Simulation summary

We ran DFT (PBEsol) on TiTaW2Mo4 [P4/mmm] and found that its E<sub>f</sub> is -0.14 eV atom⁻¹.
When iridium cobalt nickel silicide (IrCoNiSi<sub>6</sub>) [#156] is calculated with MACE-MPA-0 (machine-learned potential), the K<sub>0</sub> is 175 GPa.
We ran DFT (PBE) on ReMoO6 [P6/mmm] (+3% biaxial strain in the (10-10) plane, other dimensions held) (remark: doubtful) and found that its electronic DOS in a window of about ±0.4 eV centered on the Fermi energy is 0.241 states/eV per atom.
Measurements on RuSi0.5Ge0.5 (alloy, P213) find a band gap of 0.2 eV (electrical transport). When Ru<sub>2</sub>GeSi [#4] is calculated with DFT (PBEsol), the theoretical E<sub>gap</sub> is 0.15 eV.
We ran revPBE on tetragonal zirconium oxide and found that its m<sub>e</sub>* is 0.82 mₑ.
When T′-samarium copper oxide [#139] (on the lattice of Pr2CuO4) is calculated with DFT (PBEsol), the mean NN distance is 2.150 Å and the average distance from the Sm site to its 8 nearest neighbors is 2.451 Å.
In experiments on LaAlO3 (perovskite, R-3c), the band gap is 5.6 eV. We ran HSE06@PBE on lanthanum aluminum oxide (LaAlO<sub>3</sub>) [#63] and found that its theoretical minimum direct energy gap is 6.137 eV.
We ran MACE-MPA-0+D3(BJ) (machine-learned potential) on zirconium disulphide (ZrS<sub>2</sub>) [#14] and found that its cell volume per atom is 19.3 Å^3/atom.
When MoSi2-type Au<sub>2</sub>Al is calculated with DFT (PBE), the cell volume per atom is 16.8 Å^3/atom.
We ran DFT (PBEsol) on indium hafnium oxide (In<sub>2</sub>Hf<sub>2</sub>O<sub>7</sub>) [#12] (at 6 GPa) and found that its hole effective mass (harmonic mean over directions) is 1.900 mₑ.
Experimentally, LiVSi2O6 (C2/c) has a volume of 10.33 Å³/atom (diffraction). We ran PBE+U on LiVSi2O6 [C2/c] and found that its cell volume per atom is 10.8 Å^3/atom.
When TiHfSiGe [Pmm2] is calculated with PET-OMAD-S (machine-learned potential) (remark: without LO-TO splitting), the highest Γ-point phonon frequency is 351 1/cm.
We ran optB88-vdW on tantalum vanadium sulfide (TaVS<sub>5</sub>) [#107] and found that its electronic DOS in a window of about ±0.2 eV centered on the Fermi energy is 0.614 states/eV per atom.
In experiments on BN (F-43m) at ambient pressure, the volume is 5.91 Å³/atom (diffraction). When wurtzite boron nitride (at 4 GPa) is calculated with DFT-LDA, the cell volume per atom is 5.7 Å^3/atom.
When potassium rubidium sulfide (K<sub>5</sub>RbS<sub>6</sub>) [#38] (-4.5% biaxial strain in the (100) plane) is calculated with PBE+D3, the cell volume per atom is 29.9 Å^3/atom.
When tin zirconium titanium oxide (Sn<sub>2</sub>ZrTiO<sub>6</sub>) [#25] is calculated with DFT (PBEsol), the E<sub>f</sub> is -2.45 eV atom⁻¹.
We ran r2SCAN meta-GGA on Sc<sub>4</sub>SiO<sub>8</sub> [#12] (at 1.5 GPa) and found that its m<sub>e</sub>* is 2.42 mₑ.
We ran DFT (PBE) on Pt<sub>2</sub>Co<sub>5</sub>SiGe<sub>3</sub> [#187] (at 6 GPa) and found that its net spin moment is 0.32 μB/atom.
We ran SevenNet-0 (machine-learned potential) on magnesium zinc oxide (Mg<sub>2</sub>Zn<sub>3</sub>O<sub>5</sub>) [#119] and found that its stiffness matrix element C44 is 67.13 GPa, its Poisson's ratio ν<sub>H</sub> in the Hill approximation is 0.350, its aggregate compressional wave velocity V<sub>P</sub> is 6.359 km s⁻¹, its polycrystalline transverse sound velocity is 3.055 km s⁻¹ and its Debye temperature from elastic constants is 442.2 K.
When Ni<sub>3</sub>PdGe<sub>2</sub>Si<sub>2</sub> [#6] (-0.5% biaxial strain in the (001) plane) is calculated with DFT (PBEsol), the cell volume per atom is 13.1 Å^3/atom.
When Ti<sub>2</sub>RhAl intermetallic [#123] is calculated with LAK, the electronic DOS in a window of about ±0.2 eV centered on the Fermi energy is 0.935 states/eV per atom and the Fermi-surface average of v<sub>F</sub> is 3.491 10⁵ m/s.
We ran MACE-MPA-0 (machine-learned potential) on hafnium tungsten silicide (HfWSi<sub>4</sub>) [#22] and found that its Hill-averaged shear modulus G<sub>H</sub> is 111.3 GPa, its VRH Young's modulus is 278.7 GPa, its Poisson's ratio ν<sub>H</sub> in the Hill approximation is 0.251, its aggregate compressional wave velocity V<sub>P</sub> is 6.140 km s⁻¹, its polycrystalline transverse sound velocity is 3.538 km s⁻¹ and its Debye temperature from elastic constants is 476.7 K.
We ran PBE+D3(BJ) on Al<sub>2</sub>SeS [#187] and found that its lowest zone-centre optic mode frequency (negative when imaginary) is 25.41 1/cm and its direction-averaged optical dielectric constant is 6.413.
When sodium platinum oxide (Na<sub>2</sub>PtO<sub>2</sub>) [#71] (+2.4% biaxial strain in the (001) plane) is calculated with DFT (PBEsol), the theoretical E<sub>gap</sub> is 1.17 eV.